DFT results

Q: What does HSE06 give for Ga3NPSb [P3m1, no. 156] (+1.5% shear, axes [0001] and [11-20])?
A: The theoretical band-gap energy is 0.00 eV.

Task: estimate the HSE06 result for Na2KPS4 [I-42m, no. 121] (in the unit cell of Na2TlPS4).
Answer: theoretical band-gap energy 3.76 eV

Q: What does HSE12s give for MgScNO [P4/mmm, no. 123]?
A: The theoretical band-gap energy is 2.23 eV.

Task: estimate the mTASK result for AgGaSSe [I212121, no. 24].
Answer: theoretical band-gap energy 2.08 eV
Measurements on AgGaSSe (alloy, I-42d) find a band gap of 2.33 eV (nanostructure, UV-vis absorption edge extrapolation).

Task: estimate the PBEsol result for Hf2PtNiGe2 [R3m, no. 160].
Answer: theoretical band-gap energy 0.76 eV

Q: What does HSE12s give for Pt6CdAg3 [Pm, no. 6] ((010) in-plane biaxial strain of +0.75%)?
A: The theoretical band-gap energy is 0.00 eV.

Q: What does LAK give for Zr2CuAs4 [P-4m2, no. 115]?
A: The theoretical band-gap energy is 0.00 eV.

Q: What does HSE06 give for Y2O2Te [P-3m1]?
A: The theoretical band-gap energy is 1.47 eV.

Q: What does PBEsol+DMFT give for RhCoAl2 [Fm-3m, no. 225]?
A: The theoretical band-gap energy is 0.00 eV.

Q: What does HSE06+D3(BJ) give for HfZrSe2Te2 [P-3m1] (-0.5% biaxial strain in the (0001) plane)?
A: The theoretical band-gap energy is 0.00 eV.

Q: What does HSE12s give for In3GaN2Sb2 [Cm, no. 8]?
A: The theoretical band-gap energy is 0.00 eV.

Task: estimate the r2SCAN result for Ti4C2GeAl [P-6m2, no. 187].
Answer: theoretical band-gap energy 0.00 eV

Task: estimate the HISS+SOC result for CsScGeBr6 [P312, no. 149] (+3% shear, axes [11-20] and [0001]).
Answer: theoretical band-gap energy 4.29 eV

Task: estimate the HSE06 result for Ba2Zn2SiPb [P-6m2, no. 187] (+2.25% shear, axes [1-100] and [11-20]).
Answer: theoretical band-gap energy 0.00 eV

Task: estimate the PBEsol result for quaternary Heusler CrFeCoGe.
Answer: theoretical band-gap energy 0.00 eV

Task: estimate the mBEEF result for RbScC2O6 [R-3, no. 148].
Answer: theoretical band-gap energy 4.14 eV

Q: What does BLYP give for TiVC2 [P63/mmc, no. 194]?
A: The theoretical band-gap energy is 0.00 eV.

Q: What does HSE06 give for CaPb4S5 [I4/m, no. 87]?
A: The theoretical band-gap energy is 1.61 eV.

Task: estimate the RS-DDH result for delta-GaSe [P63mc] (+2% uniaxial strain along [11-20], other dimensions held).
Answer: theoretical band-gap energy 1.67 eV
Experimentally, GaSe (P63mc) has a band gap of 2.3 eV (film, 3 layers, 77 K, scanning tunnelling spectroscopy).

Task: estimate the HSE06 result for W4Si3Ge [C2/m] (on the lattice of Ti4Si3Ge).
Answer: theoretical band-gap energy 0.00 eV

Q: What does HSE06 give for YScAl2N4 [C2/m, no. 12]?
A: The theoretical band-gap energy is 1.93 eV.

Q: What does PBEsol give for K2TlTaSe4 [I-42m, no. 121] ((001) in-plane biaxial strain of -2.4%)?
A: The theoretical band-gap energy is 1.95 eV.

Q: What does vdW-DF3-opt2 give for Ba2Co2RhAuB4 [C222, no. 21]?
A: The theoretical band-gap energy is 0.00 eV.

Task: estimate the r2SCAN+SOC result for Zr2TaC2 [C2/c, no. 15] (in the unit cell of Ti2TaC2).
Answer: theoretical band-gap energy 0.00 eV

Q: What does rVV10 give for Zr2Se3Te [P-6m2] (on the lattice of Nb2Se3Te)?
A: The theoretical band-gap energy is 0.00 eV.

Task: estimate the HSE06 result for MoAl3Cu2 [P4/mmm].
Answer: theoretical band-gap energy 0.00 eV

Q: What does HISS give for Al2C [P63/mmc, no. 194]?
A: The theoretical band-gap energy is 0.64 eV.

Task: estimate the HSE06 result for B4N2PAs [R3m, no. 160] (-0.5% [0001] uniaxial strain).
Answer: theoretical band-gap energy 0.69 eV

Q: What does HSEsol give for TiMnRhSi [F-43m, no. 216]?
A: The theoretical band-gap energy is 1.28 eV.

Task: estimate the DD-PBE0 result for MgHgS2 [P-4m2, no. 115].
Answer: theoretical band-gap energy 2.13 eV

Task: estimate the r2SCAN50 result for Ba2ZnO3 [Pnma, no. 62].
Answer: theoretical band-gap energy 7.32 eV

Q: What does AM05 give for SrCaAl4O8 [Pm, no. 6]?
A: The theoretical band-gap energy is 5.00 eV.